compound, space group, system, measured, functional, remark, result
Fe₇Co₄Pd₃, "P4/mmm, #123", on the lattice of Fe7Co4Ni3, -, r²SCAN, -, density of states within about 0.4 eV of the Fermi energy 0.534 states/eV per atom; near-E_F spin polarization -56.34 %; maximum local spin moment 3.210 Bohr magnetons
TiSnS₂Se₂, -, "ultrathin sheet, on the lattice of HfSnS2Se2", -, PBEsol, -, mean distance to the closest neighbouring atom 2.513 Å; separation of the outermost nuclei along the surface normal 3.102 Å; mean distance d_avg of the 6 nearest atoms from the Ti site 2.537 Å
Al₅Ga₃Te₄Se₄, -, ultrathin sheet, -, PBE+D3, doubtful, E_vac − E_CBM 3.81 eV
Zn3SO2, Cmc21, -, -, PBEsol, -, atomic volume 13.9 Å³/atom
InGaN₂, "P3m1, #156", -, "In0.5Ga0.5N (alloy, wurtzite, P63mc): band gap = 1.75 eV (film, 295 K, optical absorption)", PBE0, -, computed lowest direct bandgap 1.924 eV
Mg₂Hf₃O₈, "P6₃mc, #186", -, -, PBE, -, mass density 7.206 g/cc; mean distance to the closest neighbouring atom 2.060 Å; length of lattice vector a 6.334 Å; unit-cell parameter c 9.447 Å; mean distance d_avg of the 6 nearest atoms from the Hf site 2.099 Å
TiO2, P3121, -, "TiO2 (anatase, I41/amd): hole mass = 0.8 m_e (298 K)", WC, doubtful, directionally averaged hole effective mass (harmonic mean) 1.628 m_e
ZrSiGe₂, "P3m1, #156", -, -, PET-OMat-S (machine-learned potential), -, atomic volume 21.1 Å³/atom